Computed values

With DFT-PBE, we obtain for AlPbPt3Zn3 [#38] a mean atomic volume of 16.9 Å3/atom.

With DFT-PBEsol, we obtain for Ru5NiGe3Si3 [Imm2] (+2.4% uniaxial strain along [010]) a mean atomic volume of 12.9 Å3/atom.

Calculations on Al4GaInN6 [#8] with DFT-PBEsol yield a mean atomic volume of 11.4 Å3/atom.

Calculations on SnRuAs2 [R3m] with DFT-PBE yield a mean atomic volume of 24.8 Å3/atom.

With PET-OMat-S+D3(BJ) (machine-learned potential), we obtain for MgSe2Zn [#186] a mean atomic volume of 24.3 Å3/atom.

With SevenNet-0 (machine-learned potential), we obtain for Cr3Si-type PtV3 a mean atomic volume of 14.0 Å3/atom. Experimentally, it has a volume of 13.89 Å³/atom (diffraction).

Calculations on GeN8Si5 [#6] (uniaxial strain ∥ [100]: -2%) with GFN1-xTB (tight binding) yield a mean atomic volume of 11.5 Å3/atom.

Calculations on InN2Sc [#166] (uniaxial strain ∥ [1-100]: +1.2%) with PET-MAD-S 1.6+D3(BJ) (machine-learned potential) yield a mean atomic volume of 11.8 Å3/atom.

With PET-OMAD-S+D3(BJ) (machine-learned potential), we obtain for H2LiNa [#123] (+2% (001) biaxial strain) a mean atomic volume of 10.6 Å3/atom.

Calculations on bromargyrite (AgBr) with DFT-r2SCAN yield a mean atomic volume of 24.3 Å3/atom. In the lab, it shows a volume of 24.07 Å³/atom (diffraction).

With DFT-PBEsol, we obtain for BaO6SrZr2 [#225] (+0.8% (111) biaxial strain) a mean atomic volume of 14.6 Å3/atom.

With rev-vdW-DF2, we obtain for MgS2Sn [#187] a mean atomic volume of 29.3 Å3/atom.

With DFT (LDA), we obtain for galena (PbS) a mean atomic volume of 25.1 Å3/atom. Experimentally, it has a volume of 25.98 Å³/atom (200 K, diffraction).

With SevenNet-0 (machine-learned potential), we obtain for Pb4Nb2O9 [P-3m1] (at 2 GPa) a mean atomic volume of 16.1 Å3/atom.

Calculations on Ba [#229] with PBE+D4 yield a mean atomic volume of 62.7 Å3/atom. As measured, it has a volume of 63.44 Å³/atom (300 K, diffraction).

With DFT-r2SCAN, we obtain for In2N7Sc5 [#12] (C2/m atomic arrangement with 48% mixed pairs) a mean atomic volume of 11.7 Å3/atom.

With DFT-PBEsol, we obtain for BiLaSr [#44] a mean atomic volume of 35.0 Å3/atom.

With PET-OMat-S (machine-learned potential), we obtain for Hf3Ge3N8 [R3] a mean atomic volume of 13.6 Å3/atom.

Calculations on AgCdO4V [#62] with DFT-PBE yield a mean atomic volume of 14.0 Å3/atom. Experiment gives AgCdO4V (Pnma) a volume of 13.29 Å³/atom (diffraction).

With DFT-PBE, we obtain for AlIn2N3 [#156] a mean atomic volume of 14.2 Å3/atom.

Calculations on CrLi4MoO8 [#38] (uniaxial strain ∥ [010]: -2.4%) with DFT-PBEsol yield a mean atomic volume of 11.0 Å3/atom.

Calculations on spinel Ga2MgO4 [#227] (under 1.5 GPa) with CHGNet 0.3.0 (machine-learned potential) yield a mean atomic volume of 10.7 Å3/atom.

Calculations on ClLaO [#129] with DFT-PBE yield a mean atomic volume of 20.1 Å3/atom. When it is measured, the volume is 19.46 Å³/atom (diffraction).

With PET-OMAD-S (machine-learned potential), we obtain for GeO7Sc2Si [#8] (+0.8% (010) biaxial strain) a mean atomic volume of 12.0 Å3/atom.

With PET-OMat-S (machine-learned potential), we obtain for CGePbSn [#156] (-1.5% (0001) biaxial strain) a mean atomic volume of 24.1 Å3/atom.

With MACE-MPA-0 (machine-learned potential), we obtain for N3NbTiV [#5] a mean atomic volume of 9.7 Å3/atom.

Calculations on Ge3Si [#115] (uniaxial strain ∥ [001]: +2%) with PET-OMat-S (machine-learned potential) yield a mean atomic volume of 23.1 Å3/atom.

With DFT-PBEsol, we obtain for ScNbAs2 [P-6m2] (at 10 GPa) a mean atomic volume of 17.3 Å3/atom.

With PET-OMAD-S+D3(BJ) (machine-learned potential), we obtain for O2Ti [#227] (+1.5% (001) biaxial strain) a mean atomic volume of 24.0 Å3/atom. In experiments on unstrained O2Ti (P42/mnm), the volume is 10.41 Å³/atom (diffraction).

Calculations on In [#221] with PET-MAD-S 1.6 (machine-learned potential) yield a mean atomic volume of 27.7 Å3/atom. When In (I4/mmm) is measured, the volume is 25.49 Å³/atom (diffraction).

Calculations on C7PbSi6 [#119] with PET-OMat-S (machine-learned potential) yield a mean atomic volume of 11.4 Å3/atom.

With DFT-PBE, we obtain for Ge5Si3Sn2 [#160] (-1.5% (11-20) biaxial strain) a mean atomic volume of 24.4 Å3/atom.